DFT results

Within MACE-MPA-0 (machine-learned potential), Mo2CuCo (space group P3m1) is found to have a mean atomic volume of 14 Å³/atom.
Al2AsSb (space group R3m) was studied in revPBE+D3(BJ), where its calculated VBM–CBM gap equals 0.7 eV.
Within WC, Au3CuIn2 (space group P-6m2) (at 12 GPa) is found to have an average DOS within approximately ±0.2 eV of the Fermi level of 0.186 states/eV per atom.
Within DFT-PBEsol, C (space group Fd-3m) (-3% biaxial strain in the (001) plane) is found to have a D_calc of 3.739 g/cm^3, an average distance from each atom to its closest neighbor of 1.514 Å, a shortest C nearest-neighbour distance of 1.514 Å, a longest C bond length in the first coordination shell of 1.514 Å and an out-of-plane strain ε_⊥ for the (001) orientation of 0.814 %. In experiments on unstrained C (diamond, Fd-3m), the density is 3.51 g/cm³ (298 K, type I).
Within r²SCAN+rVV10, PbSbS2Br (space group C2/m) (+2% uniaxial strain along [100]) is found to have a mean atomic volume of 28 Å³/atom.
rutile HfO2 (space group P42/mnm) was studied in DFT-PBE, where its E − E_fluorite equals -66.09 meV/atom.
Ge2SbBiS5 (space group P3m1) was studied in rev-vdW-DF2 (remark: doubtful), where its m_h* (harmonic average over directions) equals 0.412 m₀.
Tl2CdSe2O6 (space group R-3m) (on the lattice of K2CdSe2O6) was studied in DFT-PBE, where its calculated lowest direct band-gap energy E_dir equals 3.042 eV.
Within B3LYP, stishovite (SiO2) (space group P42/mnm) is found to have a calculated lowest direct band-gap energy E_dir of 7.456 eV. Experimentally, it has an optical gap of 8.75 eV (single crystal, 290 K, optical absorption threshold).
Within DFT-PBE, rock-salt LaS (space group Fm-3m) (at 3 GPa) is found to have an average DOS within approximately ±0.2 eV of the Fermi level of 0.559 states/eV per atom, an average Fermi velocity of 7.061 10⁵ m/s, a direction-averaged Drude plasma frequency of 5.855 eV and a ρ × λ (directional average) of 11.01 10⁻¹⁶ Ω m².
Hg2SeTe (space group P3m1) was studied in MACE-MPA-0 (machine-learned potential), where its lowest optical phonon frequency at Γ (imaginary shown as negative) equals 25.03 cm-1.
TaNbN2 (space group P3m1) (-2% uniaxial strain along [11-20]) was studied in AM05, where its average DOS within approximately ±0.4 eV of the Fermi level equals 0.183 states/eV per atom.
Within DFT-PBEsol, gamma-Ag3SI (remark: doubtful: it includes the strain energy of another functional's geometry) is found to have a ΔE_f of -0.1 eV atom⁻¹.
Ga4P3As (space group Amm2) (at 1.5 GPa) was studied in DFT-r2SCAN, where its lattice parameter along the a axis equals 3.870 Å, its unit cell dimension b equals 7.740 Å, its lattice parameter c equals 10.95 Å, its D_calc equals 4.525 g/cm^3 and its average distance from each atom to its closest neighbor equals 2.357 Å.
Within DFT-PBE, Ag5HgSbO6 (space group P-31c) (-2.4% biaxial strain in the (11-20) plane) is found to have a mean atomic volume of 15 Å³/atom.
Within DFT-PBE, EuZn2CSe (space group P3m1) (-1% biaxial strain in the (0001) plane) (remark: doubtful) is found to have an average DOS within approximately ±0.2 eV of the Fermi level of 0.332 states/eV per atom and a spin polarisation in the vicinity of the Fermi level of 96.99 %.
Within DFT-PBEsol, BaBPF10 (space group P-62m) (remark: doubtful) is found to have a m_h* (harmonic average over directions) of 8.422 m₀.
Within DFT-r2SCAN, Nb4W3Mo (space group Pm) (-3% biaxial strain in the (001) plane) is found to have an average DOS within approximately ±0.2 eV of the Fermi level of 0.559 states/eV per atom, an energy relative to the unstrained structure of 26.78 meV/atom and an average in-plane stress (tensile positive) of -9.136 GPa.
AlGaMgO4 (space group R3m) was studied in DFT-PBEsol, where its ε_s equals 13.
A free-standing 2D crystal of HfZrSe4 was studied in DFT-PBE, where its CBM depth below vacuum equals 5.1 eV.
Within DFT-PBEsol, LiAgSe (space group P21) is found to have a calculated VBM–CBM gap of 0.0 eV.
Within PBE+U, RbK3Cr2F12 (space group P-4m2) is found to have a largest single-site spin moment (m_max) of 2.010 Bohr magnetons.
Pb8Se7Te (space group C2/m) (-1% biaxial strain in the (100) plane) was studied in DFT-r2SCAN, where its calculated lowest direct band-gap energy E_dir equals 0.514 eV.
Al4As3Sb (space group R3m) (+1% biaxial strain in the (0001) plane) was studied in PET-OMAD-S (machine-learned potential), where its energy relative to the unstrained structure equals 1.962 meV/atom and its average in-plane stress (tensile positive) equals 1.274 GPa.
CSi9 (space group I-4) was studied in DFT-PBEsol, where its calculated VBM–CBM gap equals 0.6 eV.
Within DFT (LDA), NaZnCO3F (space group P-6m2) is found to have a calculated lowest direct band-gap energy E_dir of 2.108 eV.
Within MACE-MPA-0 (machine-learned potential), Y2InN3 (space group P-3m1) is found to have a lowest optical phonon frequency at Γ (imaginary shown as negative) of 76.72 cm-1.
LuRuB (space group P-62m) was studied in PET-MAD-S 1.6 (machine-learned potential), where its ΔE_f equals -0.5 eV atom⁻¹.
Within SevenNet-l3i5 (machine-learned potential), SrTiO3 (space group P4mm) is found to have a ΔE_f of -3.1 eV atom⁻¹. Experiment gives SrTiO3 (perovskite, Pm-3m) a formation enthalpy of -397 kcal/mol (298 K).
Within rSCAN, a free-standing 2D crystal of InSbSTe2 is found to have a ΔE_f of -0.2 eV atom⁻¹.
Within DFT-PBEsol, Li2HfTeO6 (space group R3) is found to have an electron effective mass of 0.82 m₀.
AlSe (space group C2/m) was studied in PET-OMat-S+D3(BJ) (machine-learned potential) (remark: without LO-TO splitting), where its top zone-centre optical mode equals 459 cm-1.